Crystal & Space group & Case & lab value & Functional & Remark & Calculated energy gap [eV] \\
\hline
SnC & P-4m2 & - & - & HSEsol & - & 0.00 \\
Hf5TiRh8In2 & P2/m & biaxial ε_∥ = -1.2%, (100) plane & - & r2SCAN meta-GGA & - & 0.00 \\
PtTaSe4 & C2/m & - & - & MS-PBEl & - & 0.00 \\
Ti5Co6Ni & Immm & +2.25% [010]/[100] shear strain & - & r2SCAN meta-GGA & - & 0.00 \\
VNbFe4 & F-43m & - & - & rMS-RPBEl & doubtful & 0.00 \\
C4H5AsO4S & P-1 & - & - & HSE06+D3(BJ) & - & 3.93 \\
monoclinic HfO2 & - & - & band gap 6.0 eV (monoclinic, approximate) & GW (G₀W₀@PBE) & - & 5.65 \\
LuPdAl & Pnma & uniaxial strain ∥ [001]: +1.5% & - & r2SCAN meta-GGA & - & 0.00 \\
BaSbTe2F & P4/mmm & - & - & TASK & - & 0.00 \\
In5AlAs3Sb3 & Amm2 & - & - & HSE06 hybrid DFT & - & 0.00 \\
NbTa3Co7Cu & P3m1 & +3% [1-100]/[0001] shear strain & - & r2SCAN meta-GGA & - & 0.00 \\
Sc4AlN5 & I4/m & - & - & HSE06 hybrid DFT & - & 1.31 \\
InSe & Pnnm & - & InSe (γ, R3m): band gap 1.29 eV & WC & - & 0.22 \\
YOI & R-3m & - & - & rev-vdW-DF2 & - & 2.04 \\
Sn2TiO4 & P42/mbc & - & band gap 1.5 eV (powder, surface photovoltage spectroscopy) & BLYP & - & 1.09 \\
SnPb2TeO4Br2 & Amm2 & biaxial ε_∥ = +2.4%, (100) plane & - & r²SCANh & - & 2.37 \\
C6H4ClNO2 & P-1 & under 4.5 GPa pressure & - & r²SCAN+D3(BJ) & - & 3.31 \\
HfZr3Mo2Si4 & Amm2 & - & - & HSE12 & - & 0.00 \\
K4HgP2 & R-3m & - & - & HSE06@PBE & - & 1.59 \\
MnCu2SeO6 & R3 & constrained to the MnCu2TeO6 lattice & - & AM05 & - & 0.00 \\
CoReS4 & Cmmm & - & - & r2SCAN meta-GGA & - & 0.00 \\
Rb4AuH3 & Fmmm & constrained to the Cs4AuH3 lattice & - & r²SCAN50 & - & 5.26 \\
C3H12AlN & R3m & - & - & MGGAC & - & 6.35 \\
Zr2Pt2Te3Se5 & Pm & uniaxial strain ∥ [010]: +1.6% & - & revTPSS & - & 0.00 \\